Calculated properties

crystal, space group, system, theory, remark, result, expt.
CsMgN3O6, R3, -, r²SCAN0+SOC, -, calculated band gap 5.9 eV, -
MoCo2, Cmcm, -, HISS+SOC, -, calculated band gap 0.0 eV, -
YSc3Al4Si4, Cm, -, HSE06 hybrid DFT, -, density of states within about 0.4 eV of the Fermi energy 0.260 states/eV per atom, -
Ti5W4, P-3m1, -, r2SCAN meta-GGA, -, bulk resistivity at room temperature 61 μΩ-cm, -
zinc blende AlN, -, +1.5% strain applied along the [111] axis, PET-OMat-S (machine-learned potential), -, average volume per atom 11 Å^3/atom, unstrained AlN (P63mc): volume = 10.43 Å³/atom (diffraction)
BaSnF6, Fm-3m, -1.6% biaxial strain in the (001) plane, r2SCAN meta-GGA, without LO-TO splitting, top zone-centre optical mode 622 cm⁻¹, -
Mg4SnSb, P4/mmm, -, HSE06 hybrid DFT, doubtful, density of states within about 0.2 eV of the Fermi energy 0.390 states/eV per atom, -
Y2CoZnC, P4/mmm, -, r2SCAN meta-GGA, -, phonon contribution to the basal-plane electrical resistivity at 300 K 44.93 μΩ-cm; phonon-limited resistivity along the c axis at 300 K 17.20 μΩ-cm; electron-phonon coupling constant λ 0.458; mean free path l_e of conduction electrons at 300 K 4.977 nm, -
ZnAgIn2Al6, Amm2, -, DFT (PBEsol), -, K_0 68 GPa, -
SrCaZrPbO6, R3, +1.6% strain applied along the [1-100] axis, MACE-MPA-0 (machine-learned potential), -, energy relative to the unstrained structure 1.790 meV per atom; uniaxial stress σ (positive in tension) 2.465 GPa, -
In2GaAlP4, P3m1, at 2 GPa, HSE06 hybrid DFT, -, calculated lowest direct bandgap 1.618 eV, -
double perovskite Ba2ScSbO6, -, -, DFT (PBEsol), without LO-TO splitting, top zone-centre optical mode 740 cm⁻¹, -
PdNiCl6, R-3, -, DFT (PBEsol), not the ground state, "elastic modulus C44 34.12 GPa; maximum atom-resolved spin moment 1.180 Bohr magnetons; ν (Hill average) 0.247; longitudinal wave speed c_L in a polycrystal 4.316 km s⁻¹; speed of sound (shear waves, polycrystal) 2.501 km s⁻¹; Debye temperature (elastic) 306.4 K", -
VMoSi3Ge, Cm, -, PET-OMat-S (machine-learned potential), -, "speed of sound (shear waves, polycrystal) 4.727 km s⁻¹; Debye temperature (elastic) 648.4 K", -
Ir2PtAl4, R-3m, -, PET-OMAD-S (machine-learned potential), -, "elastic modulus C44 75.80 GPa; ν (Hill average) 0.296; longitudinal wave speed c_L in a polycrystal 5.143 km s⁻¹; speed of sound (shear waves, polycrystal) 2.766 km s⁻¹; Debye temperature (elastic) 373.9 K", -
MoZn8, I4/mmm, in the MoPd8 lattice, r2SCAN meta-GGA, -, calculated band gap 0.0 eV, -